First-principles data

A (100) thin film of BaPd2Sb2 (~7 Å thick) was studied in PBEsol, where its cell parameter a equals 4.712 Å, its lattice constant b equals 10.67 Å, its mean distance to the closest neighbouring atom equals 2.788 Å and its thickness d from the bottommost to the topmost atom equals 5.010 Å.

When Mg2Mo3O8 (P63mc) is measured, a = 5.763, c = 9.877 Å (293 K, diffraction). majindeite (Mg2Mo3O8) was studied in r2SCAN (remark: doubtful: this method may have relaxed the cell to another structure than the given one), where its cell parameter a equals 5.759 Å and its c equals 10.32 Å.

The Pb_In defect (next to 1 P and 3 Sb) in monoclinic InGaPSb in Cm (1 of 9 replaced) was studied in r2SCAN, where its cell parameter a equals 14.13 Å, its lattice constant b equals 4.274 Å, its c equals 12.10 Å, its average distance from the impurity site to the 4 nearest atoms equals 2.821 Å and its volume change per atom equals 1.184 %.

Within PBEsol, rhombohedral Co2AgCu4 in R3m is found to have a cell parameter a of 2.562 Å and a c of 44.12 Å.